Computed values

LDA gives YAgS₂O₈ (space group Amm2, orthorhombic) a formation enthalpy of -2.08 eV atom⁻¹.
LDA predicts that Zn2SeTe (space group R3m) has a C33 of 113.9 GPa, a C44 of 24.54 GPa, an isotropic Poisson ratio (VRH) of 0.302, an aggregate compressional wave velocity V_P of 4.172 km s⁻¹, a speed of sound (shear waves, polycrystal) of 2.223 km s⁻¹ and a Debye temperature Θ_D from the average sound velocity of 254.4 K.
r²SCAN gives CaLaCo₃O₇ (space group P2₁, monoclinic) a maximum site-projected spin moment of 2.850 μB.
PET-OMAD-S (machine-learned potential) gives NbTi3Si4 (space group Pm) a Hill-averaged shear modulus G_H of 100.2 GPa and a Young's modulus (Voigt–Reuss–Hill average) of 246.3 GPa.
HSE06 predicts that tetragonal PbTiO₃ (space group P4mm, tetragonal) has a calculated bandgap of 2.93 eV.
PBE+D3(BJ) predicts that HfSnSSe3 (space group P3m1) has a C33 of 38.82 GPa, a C44 of 11.40 GPa and an isotropic Poisson ratio (VRH) of 0.232.
PET-OMAD-S (machine-learned potential) predicts that HfWC (space group P3m1, trigonal) has a mean atomic volume of 13.8 Å³/atom.
PET-OMAD-S+D3(BJ) (machine-learned potential) gives HgZnS2 (space group P3m1) (+1% biaxial strain in the (10-10) plane) (remark: without LO-TO splitting) a top zone-centre optical mode of 334 cm-1.
PBE predicts that Lu2SSe2 (space group P-6m2) has a ρ_calc of 6.344 g/cc, an average nearest-neighbor distance of 2.717 angstrom, a unit-cell parameter a of 4.280 angstrom, a lattice parameter c of 8.909 angstrom and a mean first-shell distance ⟨R⟩ for the Lu site of 2.788 angstrom.
PBEsol predicts that hexagonal Ta₅Si₃ has a mean density of states in a window of roughly ±0.4 eV centred on E_F of 0.614 states/eV per atom.
r²SCAN gives GaB2As3 (space group Imm2) (+1% biaxial strain in the (001) plane) (remark: without LO-TO splitting) a top zone-centre optical mode of 637 cm-1.
When GeZrO4 (I41/a) is measured, the volume is 10.41 Å³/atom (diffraction). rSCAN gives GeZrO₄ (space group R-3m, rhombohedral) a mean atomic volume of 10.0 Å³/atom.